DFT (PBE) run on Na2CdGe2S6 (Cc, no. 9) finished: ΔEf = -0.7 eV/atom
AM05 run on MnIrSn (F-43m, no. 216) finished: a = 6.052 Å [experimental value: a = 6.182 Å (diffraction)]
DFT (PBE) run on Lu5Si3 (P63/mcm, no. 193) finished: V/N = 23 Å³ per atom [experimental value: volume = 22.35 Å³/atom (diffraction)]
r²SCANh run on C15 LaPt2 (Fd-3m, no. 227) finished: ΔEf = -1.2 eV/atom
vdW-DF-cx run on cubic perovskite TlMnCl3 (Pm-3m, no. 221) finished: ΔEf = -1.2 eV/atom
vdW-DF2 run on half-Heusler HfPdSn finished: ΔEf = -0.5 eV/atom
DFT-LDA run on olivine-type Mg2GeSe4 finished: ΔEf = -0.8 eV/atom
BLYP run on PrAlO3 (R-3c, no. 167) finished: shear modulus (isotropic average) = 111 GPa, E (polycrystalline average) = 274 GPa, ν_iso = 0.238, elastic constant C11 = 332 GPa, elastic constant C12 = 110 GPa, elastic constant C13 = 79.0 GPa
optB86b-vdW run on pyrite-type MnTe2 finished: calculated VBM–CBM gap = 0.0 eV
rev-vdW-DF2 run on K2Ce(PO4)2 (I41/amd, no. 141) finished: ΔEf = -2.7 eV/atom
B3LYP run on magnetoplumbite-type SrFe12O19 finished: calculated Eg (direct) = 3.10 eV [experimental value: smallest direct gap = 1.7 eV]
r²SCAN+rVV10 run on NdAlO3 perovskite (R-3c, no. 167) finished: εs = 22 [experimental value: static permittivity = 21.9 (powder, dielectric measurement at 5 MHz)]
rev-vdW-DF2 run on K3Nb2AsSe11 (Cc, no. 9) finished: ΔEf = -0.7 eV/atom
DFT (PBE) run on CsTmCdTe3 (Cmcm) (remark: 4f levels left out) finished: calculated Eg (direct) = 1.55 eV [experimental value: band gap = 2.01 eV (orthorhombic)]
SCAN run on Na2ZnGe2Se6 (I4/mcm, no. 140) finished: V/N = 26 Å³ per atom [experimental value: volume = 25.62 Å³/atom (293 K, diffraction)]
r2SCAN meta-GGA run on RbPSe6 (Pca21) finished: ΔEf = -0.4 eV/atom